MVS gives orthorhombic copper germanate [Pmma] (remark: not the ground state) a largest spin moment on one atom of 0.662 μB.
r2SCAN gives a Ga atom occupying a Mn lattice site in tetragonal RbK2Mn2F7 [I4/mmm] (1/4 substitution) (remark: not the ground state) a largest spin moment on one atom of 4.411 μB.
r2SCAN gives trigonal Sr3HfFe2O9 [P-3m1] a largest spin moment on one atom of 3.363 μB.
LDA+U predicts that orthorhombic TiVO4 [Imm2] has a largest spin moment on one atom of 0.833 μB.
HSEsol gives a sheet of VTe5 a largest spin moment on one atom of 1.853 μB.
r2SCAN predicts that the (100) surface of Ba2SrFeO6 [I4/m] (11.8 Å film) has a largest spin moment on one atom of 2.502 μB.
PBEsol gives U4Si2Ge2O15N [P1] a largest spin moment on one atom of 1.548 μB.
HSE06 predicts that a monoclinic Co2Ge3O8(100) slab [C2/m] (14.3 Å thick film) has a largest spin moment on one atom of 2.663 μB.
r²SCAN+rVV10 gives monoclinic CaCr2Se4 [P2/m] a largest spin moment on one atom of 3.089 μB.
LDA gives La2NiO4 [Cmce] (remark: doubtful: the moment doesn't fit the electron count, so bands are partly filled on this k-mesh) a largest spin moment on one atom of 1.034 μB. Experimentally, it has an ordered moment of 1.7 μB (for Ni, roughly, by neutron diffraction).
r²SCAN+D3(BJ)-ATM gives CuAsF5 [C2/c] (remark: not the ground state) a largest spin moment on one atom of 0.788 μB.
HSEsol predicts that a (100) thin film of rubidium copper trifluoride (≈12 Å thick, F → H substitution at the outermost F sites) has a largest spin moment on one atom of 0.829 μB.
HSE06 gives trigonal NbCrP [P31m] (remark: doubtful: a missing or small moment may come from starting with too little spin, or none) a largest spin moment on one atom of 0.013 μB.
r2SCAN gives the (100) surface of Pb2FeTaO6 [I4/m] (5.6 Å film) (remark: not the ground state) a largest spin moment on one atom of 3.825 μB.
r2SCAN gives a (100) thin film of CsVS3 (≈10-Å-thick layer with the outermost S substituted by O, indices in the ordered crystal's lattice basis) a largest spin moment on one atom of 1.348 μB.
HISS predicts that monoclinic Cs4RhO4 [C2/m] has a largest spin moment on one atom of 1.638 μB.
HISS predicts that tetragonal KMoPO5Cl [P4/nmm] has a largest spin moment on one atom of 0.515 μB. Experimentally, KMoPO5Cl (C2/m) has an ordered moment of 0.54 μB (for Mo, 1.5 K, neutron powder diffraction).
r2SCAN predicts that a Ga atom occupying a Si lattice site in tetragonal LaMn2BSi2 [P4/mmm] (1/8 substitution) has a largest spin moment on one atom of 1.112 μB.
N12 gives a Zn atom occupying a Ta lattice site in cubic double perovskite strontium aluminum tantalate (1/4 substitution) a largest spin moment on one atom of 0.268 μB.
HISS predicts that a sheet of VSe2 [R3m] (2 layers) has a largest spin moment on one atom of 1.266 μB.
HSE06+D3(BJ) gives a nanosheet of rhombohedral cobalt dioxide [R-3m] (1 monolayer) a largest spin moment on one atom of 1.083 μB.
r2SCAN predicts that an In atom occupying a Nb lattice site in rhombohedral perovskite potassium niobate (1/7 substitution) has a largest spin moment on one atom of 0.167 μB.
HISS gives a trigonal BaV2F6(10-11) slab [P-31m] (14.3 Å thick film) (remark: not the ground state) a largest spin moment on one atom of 2.470 μB.
HSE06 predicts that the (001) surface of CsMoO3 [P21/m] (14.2 Å film) has a largest spin moment on one atom of 0.911 μB.